DFT results

Formula	Space group	Functional	Static permittivity	expt.
tetragonal Na2TiGeO5	P4/nmm, No. 129	r²SCAN	10.7	-
chalcopyrite AgGaS2	-	r²SCAN	9.0	static permittivity = 8.41 (average over crystal directions)
monoclinic K2MnP2S6	P2_1/c, No. 14	r²SCAN+rVV10 and HSE06	8.2	-
rhombohedral Bi3InO6	R-3, No. 148	r²SCAN	24.0	-
monoclinic Zn3(BO3)2	-	r²SCAN	7.4	-
Sr3AlAs3	Cmce	r²SCAN and r²SCAN+rVV10	15.6	-
rhombohedral Zn3InGaO6	R3m, No. 160	r²SCAN	10.2	-
SrZrSi3O9	P-6c2	r²SCAN	8.6	-
monoclinic Ba5CaTe6	C2/m, No. 12	r²SCAN and r²SCAN+rVV10	11.8	-
orthorhombic CaAlSiO4(OH)	P2_12_12_1, No. 19	r²SCAN	8.8	-
orthorhombic La3BiO7	Cmcm, No. 63	r²SCAN	21.9	-
WMoO6	Amm2	r²SCAN	65.6	-
monoclinic Pb3Zr2TiO9	Cm, No. 8	r²SCAN	57.0	-
monoclinic MnSbSe2I	C2/m, No. 12	r²SCAN+rVV10 and HSE06	30.0	-
cubic ordered ZnTe0.25Se0.75	P-43m, No. 215	r²SCAN and r²SCAN+rVV10	9.7	-
monoclinic Pb3(SeO3)2I2	C2/c, No. 15	r²SCAN	24.1	-
tetragonal La2Hf2O5Se2	I4/mmm, No. 139	r²SCAN	15.5	-
MoSe2	P-6m2	r²SCAN and r²SCAN+rVV10	11.4	MoSe2 (2H, P63/mmc): static permittivity = 17.8 (in the basal plane, infrared reflectivity)
orthorhombic Zn2InTaN4	Pmn2_1, No. 31	r²SCAN	11.9	-
SrCaMo2O8	I-4m2	r²SCAN	8.0	-
CuCr2O6	P-1	r²SCAN+U and HSE06	9.5	-
orthorhombic CsBeAsO4	Pna2_1, No. 33	r²SCAN	6.7	-
arsenopyrite (FeAsS)	-	r²SCAN	30.4	-
trigonal SrMnSeO6	P312, No. 149	r²SCAN+U and HSE06	10.6	-
Y2GeO5	P21/c	r²SCAN	11.9	-
PdGeTeO6	P-31c	r²SCAN and HSE06	9.7	-
CuCo2(PO4)2	P-1	r²SCAN+U and HSE06	6.8	-
hexagonal ZnS	P6_3mc, No. 186	r²SCAN	8.5	ZnS (β, F-43m): static permittivity = 8.3
monoclinic SrAlTaO5	C2/c, No. 15	r²SCAN	19.6	-
rhombohedral AlCrO3	R-3, No. 148	r²SCAN+U and HSE06	10.1	-
monoclinic LiMoP2O7	P2_1, No. 4	r²SCAN+U and HSE06	5.7	-
orthorhombic MgAlCrO4	Imma, No. 74	r²SCAN+U and HSE06	8.4	-